Simulation summary

When MoTe2 (P63/mmc) is measured, the optical gap is 1.15 eV (film, 2 layers, 2 K, photoluminescence). When an isolated sheet of 2H-MoTe₂ (thickness of 2 layers) is calculated with optB88-vdW, the calculated energy band gap is 1.04 eV.
When the (112̄0) InAlCTe surface in R3m, No. 160 (5.8 Å thin film) is calculated with GGA-PBEsol, the ionisation energy is 4.73 eV.
We ran MACE-MPA-0 (machine-learned potential) on RbCdHg₃As₃ in Pmm2, No. 25 (remark: doubtful: it relaxed to a cell whose proportions differ from the given one's by over 8%) and found that its vt (polycrystal) is 0.961 km s⁻¹ and its Debye temperature ΘD from the average sound velocity is 106.6 K.
When a Sb substitutional on Sn in GeSiCSn in P3m1, No. 156 (sublattice concentration 1/9) is calculated with GGA-PBE (remark: doubtful: it includes the strain energy of another functional's geometry), the substitutional energy is 1.18 eV.
We ran r²SCAN on a Mo substitutional on Ta in AgTaS₃ in Cmcm, No. 63 (sublattice concentration 1/6) and found that its DOS near EF (about ±0.4 eV) is 0.118 states/eV per atom.
We ran r²SCAN on a Sn substitutional on Al in calcite-type AlBO₃ (sublattice concentration 1/8) and found that its net μ_spin per cell is 1 μB and its largest atomic spin magnetic moment is 0.426 μB.
When MgAg₂Al in Fm3̄m, No. 225 is calculated with PBE+D3(BJ), the DOS near EF (about ±0.2 eV) is 0.214 states/eV per atom and the average Fermi velocity is 13.01 10⁵ m/s.
We ran PET-OMat-S (machine-learned potential) on PtSi₄ in P4/nbm, No. 125 and found that its atomic volume is 15.4 Å^3/atom.
We ran r²SCAN on Cr₃AlO₄Cl₄ in Amm2, No. 38 and found that its largest atomic spin magnetic moment is 2.911 μB.
When a N substitutional on Se (site 3 of 3) in Mo₂Se₃Te in P3m1, No. 156 (-1.5% (0001) epitaxial strain, dopant fraction 1/12) is calculated with r²SCAN+D3(BJ) (remark: doubtful), the net μ_spin per cell is 0.125 μB and the largest atomic spin magnetic moment is 0.017 μB.
Experiment gives undoped SiO2 (P42/mnm) an optical gap of 8.75 eV (single crystal, 290 K, optical absorption threshold). When N substituting for O in stishovite (SiO2) in P42/mnm (1 in 16) is calculated with HSE, the calculated widest band gap in the vicinity of the Fermi level is 4.359 eV, the calculated highest occupied to lowest unoccupied eigenvalue gap is 2.950 eV, the net μ_spin per cell is 1 μB and the largest atomic spin magnetic moment is 0.600 μB.
We ran GGA-PBEsol on HfTiO₄ in I4₁/a, No. 88 (remark: doubtful) and found that its c lattice constant is 10.36 Å.